Simulation summary

HSE06@PBE predicts that cubic Si₃N₄ (+0.5% (001) biaxial strain) has a calculated smallest direct gap of 4.579 eV. In experiments on unstrained Si3N4 (cubic spinel, Fd-3m), the band gap is 4.8 eV (powder, soft X-ray absorption and emission spectroscopy). WC predicts that rocksalt YSe (+1.2% (001) biaxial strain) has a density of states within about 0.2 eV of the Fermi level of 0.528 states/eV per atom and a mean Fermi velocity of 7.936 10⁵ m/s. DFT (PBE) predicts that ordered Ga₀.₅Al₀.₅Sb (C2/m, monoclinic) (-1% (001) biaxial strain) (remark: doubtful: the k-mesh, or the interpolation on it, may be too coarse) has a density of states within about 0.2 eV of the Fermi level of 0.352 states/eV per atom and a mean Fermi velocity of 9.558 10⁵ m/s. PW91 gives Bi2O2S (I4/mmm) a calculated band gap of 0.65 eV. SevenNet-l3i5 (machine-learned potential) predicts that Al₃YLa₂O₉ (P-3m1, trigonal) (+0.8% uniaxial strain parallel to [11-20]) has a volume of 10.9 Å³/atom. DFT (PBE) predicts that ZrSi6C4Ge3 (R3m) has an energy of formation of 0.08 eV/atom. DFT (PBE) predicts that Sn3SiO8 (Cmmm) (+3% uniaxial strain along [001]) has a volume of 11.5 Å³/atom. DFT (PBE) predicts that Ga2PBi (R3m) (-2% uniaxial strain along [0001]) has a mean transverse strain of 0.480 %. DFT (r2SCAN) predicts that Li2FeF4 (P4122) has a net moment of 0.57 μB/atom. DFT (PBE) predicts that Cd₂BaP₂ (P-3m1, trigonal) (remark: without LO-TO splitting) has a top optical phonon of 244 cm-1. In experiments on Cd2BaP2 (P-3m1), the highest zone-centre phonon is 262 cm⁻¹ (powder, Raman). DFT-LDA gives Cd2SeTe (P3m1) (-1.5% biaxial strain in the (11-20) plane) a strain normal to the (11-20) plane of 1.741 %. PBE+U gives MnScGe₂O₇ (Cmme, orthorhombic) an energy of formation of -2.50 eV/atom. MACE-MPA-0 (machine-learned potential) gives HgZnSeTe (R3m) a volume of 30.2 Å³/atom. DFT (PBEsol) predicts that IrFe (R-3m, rhombohedral) has a net moment of 0.00 μB/atom. DFT (PBE) predicts that ordered CdS₀.₇₅Se₀.₂₅ (P3m1, trigonal) (-1.5% (0001) biaxial strain) (remark: doubtful) has a mean electronic relative permittivity of 6.624 and a long-wavelength refractive index (mean over directions) of 2.574. When CdS0.75Se0.25 (alloy, P63mc) is measured, the refractive index is 2.32 (film, transmission). LDA (VWN) gives MoSnS₄ (P-6m2, hexagonal) (ε_biax = +2% in the (0001) plane, all other strains zero) a calculated band gap of 0.00 eV.